DFT results

According to HLE17, MoSSe [Pmma] has a calculated Eg^dir of 1.414 eV. According to HISS, a (010) slab of Sr₂ZnNBi [P2₁/m] (4.2 Å film) has a calculated Eg^dir of 0.967 eV. According to GAM, ordered Cd₀.₈Zn₀.₂Te [I4̄] has a calculated Eg^dir of 0.853 eV. Measurements on Cd0.8Zn0.2Te (alloy, F-43m) find a band gap of 1.57 eV (300 K, optical transmission cut-on). At the PBEsol+D3 level, a (100) slab of CdZn₂SeTe₂ [I4̄m2] (6.4 Å film) shows a calculated Eg^dir of 1.439 eV. According to HSE06, a (101̄0) slab of LaYP₂ [R3̄m] (10.6 Å film) has a calculated Eg^dir of 0.500 eV. According to HSE06, the (101) surface of Au2ZnAt4 [I-42m] (11.4 Å film) has a calculated Eg^dir of 1.894 eV. At the HSE12s level, Mg2Cd3S5 [I-4m2] shows a calculated Eg^dir of 2.964 eV. According to r²SCAN+D3(BJ)-ATM, a sheet of WMoS2Te2 [P2/m] (3 layers) has a calculated Eg^dir of 1.235 eV. At the HSE06 level, a (100) slab of RbNbAsO₅Cl [P4/nmm] (10.0 Å film) shows a calculated Eg^dir of 4.606 eV. According to r²SCAN+D3(BJ)-ATM, Te2As2S [P-1] has a calculated Eg^dir of 0.403 eV. At the r2SCAN level, a (112̄0) slab of KZnSb [P6̄m2] (9.0 Å film) shows a calculated Eg^dir of 1.183 eV. According to LDA, a 2D sheet of ZrSn₂S₅Se [Cm] (2 layers) has a calculated Eg^dir of 0.678 eV.